DFT results

HSE06+D3(BJ) predicts that C₆H₄Br₂O₂Se [Pc, no. 7] has a theoretical minimum vertical band gap of 4.114 eV.
HSE06+D3(BJ) gives tin(IV) sulfide [R3̄m, no. 166] a theoretical minimum vertical band gap of 2.200 eV. Experimentally, SnS2 (P-3m1) has a smallest direct gap of 2.88 eV (optical measurement).
rVV10 predicts that CaTiN₂ [P3m1, no. 156] has a theoretical minimum vertical band gap of 2.030 eV.
r2SCAN gives MgPb₂ZnS₄ [I4̄, no. 82] (remark: doubtful: the cell's symmetry or starting geometry may have kept it from a lower structure) a theoretical minimum vertical band gap of 1.997 eV.
HSE06 gives RbCuZnS₂ [Cmme, no. 67] a theoretical minimum vertical band gap of 3.369 eV.
r2SCAN predicts that Ca2GaSe4 [P21/c] (on the lattice of Ba2GaSe4) has a theoretical minimum vertical band gap of 1.887 eV.
HSE06 gives SrTa₂Sb₂O₁₁ [Cm, no. 8] a theoretical minimum vertical band gap of 3.767 eV.
ωB97X predicts that Ba₂Sr₂Sb₂O [I4/mmm, no. 139] has a theoretical minimum vertical band gap of 5.103 eV.
GW (G0W0 from HSE06) gives Ag₂InF₅ [Cmcm, no. 63] (+1% biaxial strain in the (010) plane) a theoretical minimum vertical band gap of 4.774 eV.
PBEsol+SOC predicts that UBi₂O₆ [P3̄m1, no. 164] (+1.5% biaxial strain in the (0001) plane) has a theoretical minimum vertical band gap of 1.557 eV.
r²SCAN0 gives MgCd₂Hg₂Te₅ [Imm2, no. 44] a theoretical minimum vertical band gap of 1.805 eV.
HSE06 gives Mg14Si5O24 [Pbam] (+1% biaxial strain in the (001) plane) a theoretical minimum vertical band gap of 6.614 eV, a strain-induced change in total energy of 2.069 meV atom⁻¹ and an avg. in-plane stress (+ = tension) of 3.354 GPa.
HSE06 gives tetragonal calcium titanium oxide a theoretical minimum vertical band gap of 3.838 eV. Measurements on CaTiO3 (orthorhombic perovskite, Pnma) find a smallest direct gap of 3.5 eV (Gamma-Gamma, approximate).
RS-DDH gives SeOH2 [Pca21] a theoretical minimum vertical band gap of 4.241 eV.
r²SCAN-L gives HfSn₂Se₃S₃ [R3, no. 146] a theoretical minimum vertical band gap of 1.031 eV.
HSE06 gives Ga₂Al₅P₄As₃ [R3m, no. 160] (+0.5% biaxial strain in the (10-10) plane) a theoretical minimum vertical band gap of 2.526 eV, a strain-induced change in total energy of 0.542 meV atom⁻¹ and an avg. in-plane stress (+ = tension) of 0.857 GPa.
GW (G0W0 from PBE) gives W3MoSe6Te2 [Pmm2] (+6.75% shear strain between [010] and [001]) a theoretical minimum vertical band gap of 1.304 eV.
r²SCANh gives K₂CdSnI₆ [R3, no. 146] (+2% biaxial strain in the (0001) plane) a theoretical minimum vertical band gap of 2.433 eV.
sX-LDA predicts that diarsenic trisulfide [P1̄, no. 2] (+1.5% uniaxial strain along [010]) has a theoretical minimum vertical band gap of 2.669 eV. In experiments on unstrained As2S3 (phase not stated), the smallest direct gap is 2.8 eV (single crystal, absorption).
rVV10 predicts that CB₄Cl₆O [R3m, no. 160] (+3% shear strain between [11-20] and [0001]) has a theoretical minimum vertical band gap of 3.985 eV.
r²SCAN+D3(BJ) predicts that C₈H₆S₂ [P2₁/c, no. 14] (+1.5% uniaxial strain along [001], other dimensions held) has a theoretical minimum vertical band gap of 2.810 eV.
HSE06 predicts that B₅P₂Bi₂Sb [R3m, no. 160] (-1.2% biaxial strain in the (11-20) plane) has a theoretical minimum vertical band gap of 0.992 eV.
vdW-DF-cx gives Se₃S₂ [Cc, no. 9] a theoretical minimum vertical band gap of 1.569 eV.
B1WC predicts that carbon diselenide [P4₂/mnm, no. 136] (at 1.5 GPa) has a theoretical minimum vertical band gap of 2.847 eV.